{"compound": "Ta4WSSe9", "space_group": "R3m", "method": "r²SCAN+rVV10", "average volume per atom [Å³ per atom]": 22}
{"compound": "NpSn3", "space_group": "P4/mmm", "system": "+1% biaxial strain in the (100) plane", "method": "MACE-MPA-0 (machine-learned potential)", "average volume per atom [Å³ per atom]": 26, "measured": "unstrained NpSn3 (Pm-3m): volume 24.77 Å³/atom (diffraction)"}